1. Mg3Zn4S7 in R3m: HSE06 calculated band gap 3.54 eV
2. SbTaTi in P4/nmm: PBEsol (remark: without LO-TO splitting) top optical phonon 330 cm-1
3. molybdenum diphosphide in C2/m: PBEsol bulk modulus 196 GPa; vs measured: MoP2 (Cmc21): bulk modulus = 238 GPa (equation-of-state fit to compression data)
4. SnSbO2I in I4mm: SevenNet-0 (machine-learned potential) (remark: without LO-TO splitting) top optical phonon 409 cm-1
5. zinc-blende mercury sulfide: HSE06 calculated band gap 0.22 eV; vs measured: HgS (F-43m): optical gap = 0.54 eV (film, absorption edge from transmission and reflection)
6. Na2YAgI6 in R3: PBEsol elastic constant C33 10.76 GPa, elastic constant C44 3.59 GPa, Poisson's ratio (Hill average) 0.335, longitudinal speed of sound in a polycrystal 1.947 km/s, transverse speed of sound in a polycrystal 0.971 km/s, elastic Debye temperature 96.73 K
7. Cs2SrCdBr6 in Fm-3m: HSE06 calculated smallest direct gap 4.256 eV
8. NbTi3C2N2 in I4/mmm: r2SCAN+D3(BJ) density of states within about 0.2 eV of the Fermi level 0.337 states/eV per atom
9. Hg2Mg2S5Zn in R3m: HLE17 calculated smallest direct gap 1.704 eV
10. CuMo2Ru in Cmmm: PBEsol density of states within about 0.2 eV of the Fermi level 0.682 states/eV per atom, mean Fermi velocity 4.686 10⁵ m/s, shear modulus (Hill average) 112.0 GPa, Young's modulus (Hill average) 294.9 GPa, Drude plasma energy (mean over directions) 6.242 eV, resistivity times mean free path, ρλ (mean over directions) 7.614 10⁻¹⁶ Ω m²
11. LaMgP2Pt2 in P-3m1, in the MgLaNi2P2 lattice: PBEsol density of states within about 0.2 eV of the Fermi level 0.362 states/eV per atom
12. Cu2InGaSe4 in I-42m: r2SCAN lowest optical phonon at the zone centre (negative if imaginary) 56.84 cm⁻¹
13. CaS3Sn in R-3c: r2SCAN energy of formation -1.11 eV/atom
14. PbCdSSe in P63mc: LDA calculated band gap 1.01 eV
15. Ag2S2Se2SiZn in C2: vdW-DF3-opt2 volume 22.3 Å³/atom
16. BaBi2Ca4O2 in Pmm2: MS1 mean electron mass 0.17 m_e
17. NaInGeF6 in P312, on the lattice of NaInSnF6: PBEsol (remark: without LO-TO splitting) top optical phonon 557 cm-1
18. AlIn2GaO6 in P-6m2: HSE06 calculated smallest direct gap 3.894 eV
19. Ge2PbSn in P3m1: rev-vdW-DF2 energy of formation 0.16 eV/atom
20. Pt3HgO6 in Cmmm: PET-OMat-S+D3(BJ) (machine-learned potential) volume 12.1 Å³/atom
21. Nb2O7Sn2 in C2/m: evGW0@r2SCAN calculated smallest direct gap 3.393 eV
22. AsCa2ClS2Sr2 in Imm2: r2SCAN (remark: without LO-TO splitting) top optical phonon 235 cm-1
23. O2SrTeZr in P4mm: PBE0-1/3 calculated smallest direct gap 3.792 eV
24. Fe2CrCSn in P4/mmm, -3% uniaxial strain along [001]: r2SCAN+SOC net moment 1.23 μB/atom
25. CN3Ta4 in Pmm2: r2SCAN phonon-limited resistivity at 300 K 29.0 μΩ cm
26. Ge4Se3Te in R3m: LDA volume 22.6 Å³/atom
27. Be2ZnCdS4 in Pc, on the lattice of Be2ZnCdSe4: HSE06 calculated band gap 3.37 eV
28. titanite-type CaGe2O5 in C2/c, +2% biaxial strain in the (001) plane: r2SCAN longest distance from Ca to its first shell of neighbours 2.492 Å, strain normal to the (001) plane -1.249 %
29. F6InTa in R-3: PBEsol (remark: doubtful) hole mass (harmonic mean over directions) 1.060 m_e
30. Cu3Sc3Se8Si in P-4, ε_biax = -2.4% in the (001) plane: HSE06 (remark: without LO-TO splitting) top optical phonon 419 cm-1
31. CaCu2SiSe4 in I-42m: HSEsol calculated band gap 2.32 eV
32. CsRbLi2Te2 in P4mm: PBEsol hole mass (harmonic mean over directions) 0.701 m_e, shear modulus (Hill average) 10.09 GPa, Young's modulus (Hill average) 25.50 GPa, elastic constant C11 35.90 GPa, elastic constant C12 8.50 GPa